Computed values

ScPdCuNi₃ (R3m, no. 160) was studied in r2SCAN meta-GGA, where its density equals 8.474 g/cm³, its mean distance to the nearest neighbour equals 2.513 Å, its lattice constant a equals 4.757 Å, its lattice constant c equals 11.73 Å, its mean distance from Ni to its 6 nearest neighbours equals 2.382 Å and its mean distance from Cu to its 6 nearest neighbours equals 2.389 Å.
Ti₄PdAg (Cmmm, no. 65) was studied in r2SCAN meta-GGA, where its density equals 6.797 g/cm³, its mean distance to the nearest neighbour equals 2.809 Å, its lattice constant a equals 4.152 Å, its lattice constant b equals 11.50 Å, its lattice constant c equals 4.153 Å and its mean distance from the Ti site to its 12 nearest neighbours equals 2.858 Å.
TiRhNiCu (Pmmm, no. 47) was studied in r2SCAN meta-GGA, where its density equals 8.997 g/cm³, its mean distance to the nearest neighbour equals 2.545 Å, its lattice constant a equals 3.457 Å, its lattice constant b equals 3.737 Å, its lattice constant c equals 3.901 Å and its mean distance from the Ti site to its 12 nearest neighbours equals 2.617 Å.
VAl (Cmcm, no. 63) was studied in DFT (PBEsol), where its density equals 4.603 g/cm³, its mean distance to the nearest neighbour equals 2.535 Å, its lattice constant a equals 2.668 Å, its lattice constant b equals 10.05 Å, its lattice constant c equals 4.192 Å and its mean distance from the Al site to its 2 nearest neighbours equals 2.540 Å.
wolframite-type MgWO₄ (P2/c, no. 13) was studied in r2SCAN meta-GGA, where its density equals 6.892 g/cm³, its mean distance to the nearest neighbour equals 1.871 Å, its lattice constant a equals 4.685 Å, its lattice constant b equals 5.687 Å, its lattice constant c equals 4.923 Å and its β of the conventional cell equals 90.50 °. Measurements on it find a density of 6.89 g/cm³ and a = 4.688 Å (single crystal, 293 K, single-crystal X-ray diffraction, on the paper's own axes).
L12 CrPt3 (Pm-3m) (-0.75% biaxial strain in the (001) plane) was studied in r2SCAN meta-GGA, where its density equals 18.01 g/cm³, its mean distance to the nearest neighbour equals 2.734 Å, its shortest distance from Cr to its first shell of neighbours equals 2.734 Å, its longest distance from Cr to its first shell of neighbours equals 2.756 Å and its strain normal to the (001) plane equals 0.817 %.
Within r2SCAN meta-GGA, SrCa5O6 (C2/m) is found to have a density of 3.703 g/cm³, a mean distance to the nearest neighbour of 2.378 Å, a lattice constant a of 5.954 Å, a lattice constant b of 10.31 Å, a lattice constant c of 5.949 Å and a β of the conventional cell of 109.5 °.
TaVAl₂ (P4/mmm, no. 123) was studied in r2SCAN meta-GGA, where its density equals 7.706 g/cm³, its mean distance to the nearest neighbour equals 2.746 Å, its lattice constant a equals 2.751 Å, its lattice constant c equals 8.138 Å and its mean distance from the Ta site to its 12 nearest neighbours equals 2.841 Å.
Within r2SCAN meta-GGA, Nb₅Al₃ (Cmmm, no. 65) is found to have a density of 6.621 g/cm³, a mean distance to the nearest neighbour of 2.811 Å, a lattice constant a of 8.623 Å, a lattice constant b of 8.774 Å, a lattice constant c of 3.616 Å and a mean distance from the Al site to its 12 nearest neighbours of 2.908 Å.
Cs2Li2SSe (P4mm) was studied in DFT (PBEsol), where its density equals 4.105 g/cm³, its mean distance to the nearest neighbour equals 2.870 Å, its lattice constant a equals 4.512 Å, its lattice constant c equals 7.762 Å and its mean distance from the Cs site to its first shell of neighbours equals 3.622 Å.
CaS2 (I4/mcm) was studied in r2SCAN meta-GGA, where its density equals 2.745 g/cm³, its mean distance to the nearest neighbour equals 2.381 Å, its lattice constant a equals 5.916 Å, its lattice constant c equals 7.203 Å and its mean distance from the Ca site to its 8 nearest neighbours equals 2.951 Å.
YPd₆Zn (P4/mmm, no. 123) was studied in r2SCAN meta-GGA, where its density equals 10.35 g/cm³, its mean distance to the nearest neighbour equals 2.750 Å, its lattice constant a equals 4.033 Å, its lattice constant c equals 7.817 Å and its mean distance from the Zn site to its 12 nearest neighbours equals 2.762 Å.
YRu₂Cu₂C (P4/mmm, no. 123) was studied in r2SCAN meta-GGA, where its density equals 8.261 g/cm³, its mean distance to the nearest neighbour equals 2.215 Å, its lattice constant a equals 4.064 Å, its lattice constant c equals 5.234 Å and its mean distance from the Cu site to its 5 nearest neighbours equals 2.466 Å.
ordered Hf₀.₅Zr₀.₅NbGe (I4mm, no. 107) was studied in r2SCAN meta-GGA, where its density equals 9.028 g/cm³, its mean distance to the nearest neighbour equals 2.766 Å, its lattice constant a equals 3.855 Å, its lattice constant c equals 14.87 Å and its mean distance from the Zr site to its 5 nearest neighbours equals 2.793 Å.
Within r2SCAN meta-GGA, Ti₆Ga₂BC (Fm-3m, no. 225) is found to have a density of 5.078 g/cm³, a mean distance to the nearest neighbour of 2.256 Å, a lattice constant a of 8.377 Å, a mean distance from C to its 6 nearest neighbours of 2.074 Å and a mean distance from B to its 6 nearest neighbours of 2.114 Å.
Er₂In₂S (R-3m, no. 166) was studied in DFT (PBEsol), where its density equals 7.735 g/cm³, its mean distance to the nearest neighbour equals 2.730 Å, its lattice constant a equals 3.675 Å, its lattice constant c equals 32.82 Å and its mean distance from the Er site to its 3 nearest neighbours equals 2.680 Å.